First-principles data

Q: What does PBEsol give for MgZnZrTiN4 in P2/m?
A: The bulk modulus is 205 GPa.

Task: estimate the PET-OMat-S+D3(BJ) (machine-learned potential) result for monoclinic Al$_{2}$Ga$_{4}$InP$_{4}$Sb$_{3}$ in #8.
Answer: bulk modulus 63 GPa

Task: estimate the PBEsol result for tetragonal AuCu$_{5}$Ga$_{2}$ in #139.
Answer: bulk modulus 152 GPa

Task: estimate the optPBE-vdW result for Be2Cd2SeTe3 in Fmm2.
Answer: bulk modulus 46 GPa

Task: estimate the PBEsol result for SrMnCuP2 in I-4m2 (remark: not the ground state).
Answer: bulk modulus 63 GPa

Task: estimate the PET-OMAD-S (machine-learned potential) result for monoclinic Hg$_{2}$Mg$_{2}$S$_{3}$Se in #6.
Answer: bulk modulus 54 GPa

Task: estimate the r²SCAN result for hexagonal BRu in #187.
Answer: bulk modulus 325 GPa
As measured, it has a bulk modulus of 261 GPa (powder).

Task: estimate the PBEsol result for hexagonal B$_{4}$CaNb in #191.
Answer: bulk modulus 195 GPa

Q: What does r²SCAN give for cubic ordered MgTe$_{0.25}$Se$_{0.75}$ in #215?
A: The bulk modulus is 47 GPa.

Q: What does rVV10 give for trigonal CdI$_{6}$Sr$_{2}$ in #162?
A: The bulk modulus is 15 GPa.

Task: estimate the PBEsol result for rhombohedral IrRbSe$_{2}$ in #160.
Answer: bulk modulus 63 GPa

Task: estimate the PET-OMat-S (machine-learned potential) result for VAg4 in C2/m.
Answer: bulk modulus 85 GPa

Q: What does MACE-MPA-0 (machine-learned potential) give for orthorhombic AlInPSb in #17?
A: The bulk modulus is 59 GPa.

Q: What does HSE06 give for trigonal Al$_{2}$CaCu$_{2}$Sc in #164?
A: The bulk modulus is 62 GPa.

Task: estimate the PET-MAD-S 1.6 (machine-learned potential) result for monoclinic Sn$_{6}$Ta$_{5}$V in #12.
Answer: bulk modulus 117 GPa

Q: What does PET-OMAD-S (machine-learned potential) give for tetragonal Cu2GaBSe4 in I-4?
A: The bulk modulus is 80 GPa.

Q: What does PBEsol give for Zr4MoAl3 in I4/mmm (remark: doubtful: it relaxed to a cell whose proportions differ from the given one's by over 8%)?
A: The bulk modulus is 122 GPa.

Task: estimate the PET-MAD-S 1.6 (machine-learned potential) result for RuPt2CuAl2 in P-4m2.
Answer: bulk modulus 153 GPa

Task: estimate the PBEsol result for cubic MnV$_{4}$W in #216.
Answer: bulk modulus 201 GPa

Task: estimate the PET-MAD-S 1.6 (machine-learned potential) result for La2Y2BiSb in Imma.
Answer: bulk modulus 54 GPa

Task: estimate the r²SCAN result for triclinic AsBeGe$_{2}$MgP$_{3}$ in #1.
Answer: bulk modulus 76 GPa

Q: What does PBEsol give for tetragonal Al$_{2}$AsGaP$_{2}$ in #119?
A: The bulk modulus is 81 GPa.

Task: estimate the WC result for trigonal AgH$_{6}$K$_{2}$Rh in #164.
Answer: bulk modulus 26 GPa

Q: What does PET-OMAD-S (machine-learned potential) give for monoclinic As$_{4}$Ga$_{2}$Sr$_{3}$ in #12?
A: The bulk modulus is 37 GPa.